- ZrTiN2 in P4/mmm: PBEsol length of lattice vector a 3.120 angstrom, unit-cell edge length c 4.400 angstrom
- zinc-blende GaP, silicon substitutional on phosphorus (SiP), 1/16 substitution: PET-OMat-S (machine-learned potential) substitution energy E_sub 1.50 eV
- InGaSSe in P3m1, bromine substitutional on sulfur (BrS) (next to 3 In), 1/8 substitution: revPBE+D3(BJ) (remark: doubtful) net spin magnetization integrated over the cell 0.000 μ_B, largest local magnetic moment (spin contribution) 0.000 μ_B
- Pt3NiAl6 in P3m1: PBE electronic DOS in a window of about ±0.2 eV centered on the Fermi energy 0.191 states/eV per atom
- MgZn2SeTe2(100) surface in Imm2, 6.4 Å thin film: PBE+D4 (remark: doubtful: it includes the strain energy of another functional's geometry) surface formation energy 0.48 J m⁻²
- GeNiSi(110) surface in F-43m, 7.9 Å thin film: AM05 electronic DOS in a window of about ±0.2 eV centered on the Fermi energy 0.294 states/eV per atom
- BaGa4Sn in P3m1: SevenNet-0 (machine-learned potential) volume 25.0 A^3/atom
- Nb2GaC in P63/mmc: PBE (remark: doubtful: it includes the strain energy of another functional's geometry) ΔE_f -0.57 eV atom⁻¹
- MgZnSe2 in P3m1, (11-20) surface, 4.1 Å film: PET-OMat-S (machine-learned potential) surface formation energy 0.28 J m⁻²
- FeIn2S4 in I41/amd, nitrogen substitutional on sulfur (NS), 1/16 substitution: PBEsol (remark: doubtful: the result may have an error that comes from the set-up or the analysis) largest local magnetic moment (spin contribution) 3.095 μ_B
- cubic double perovskite Sr2MgWO6: PET-MAD-S 1.6 (machine-learned potential) isotropic shear modulus μ (Hill approximation) 92.97 GPa, VRH Young's modulus 228.2 GPa, C11 259.7 GPa, C12 79.25 GPa, C44 94.86 GPa
- TiIrO4 in Cmmm, neutral iridium vacancy (VIr), 24 atoms per supercell, pure elements as reference: r²SCAN (remark: doubtful: it includes the strain energy of another functional's geometry) formation enthalpy 4.07 eV
- TaWMo2S5Se3 in Pm: r²SCAN+rVV10 (remark: doubtful: it includes the strain energy of another functional's geometry) W2Mo2S5Se3–Ta2Mo2S5Se3 mixing energy (Pm endmembers as reference) 5.909 meV/atom
- ScAlIn2O6 in R3: MACE-MPA-0 (machine-learned potential) ScIn3O6–ScAl3O6 mixing energy (R3 endmembers as reference) 25.75 meV/atom
- M'-YTaO4 in P2/c, neutral yttrium vacancy (VY), 24-atom host supercell: r²SCAN average outward displacement of the defect's nearest neighbors 0.149 angstrom, largest displacement magnitude among host-lattice atoms 0.288 angstrom
- HfZrN2 in P3m1: optB88-vdW electronic DOS in a window of about ±0.4 eV centered on the Fermi energy 0.323 states/eV per atom
- PdSe2(110) surface in Pa-3, 6.7 Å thin film: PBEsol electronic DOS in a window of about ±0.2 eV centered on the Fermi energy 0.580 states/eV per atom
- SnSi3O8 in C2/m: MACE-MPA-0 (machine-learned potential) volume 9.1 A^3/atom
- CdCl2-type NiCl2, ultrathin sheet, 3 layers thick: r²SCAN conduction band minimum below the vacuum level 4.96 eV
- ScSi2TaO8 in I-4m2: PBE low-frequency dielectric constant 14.3
- Hf2ZrScSi2Ge2 in Pm: RPBE (remark: doubtful: it includes the strain energy of another functional's geometry) HfZrSiGe–HfScSiGe mixing energy (Pmn21 endmembers as reference) 0.290 meV/atom
- Ga3NPAs in P3m1: PBE (remark: without LO-TO splitting) highest optical phonon frequency at Γ 543 1/cm
- MnFeNi2(110) surface in Pmmm, 6.3 Å thin film: optB88-vdW E_vac − E_F 4.49 eV
- orthorhombic SnSe in Pnma, ultrathin sheet, 3 layers thick: LDA calculated minimum direct band gap 0.847 eV; vs experiment: bulk SnSe (orthorhombic (GeS-type, Pnma)): smallest direct gap 1.07 eV (single crystal, 20 K, photoreflectance)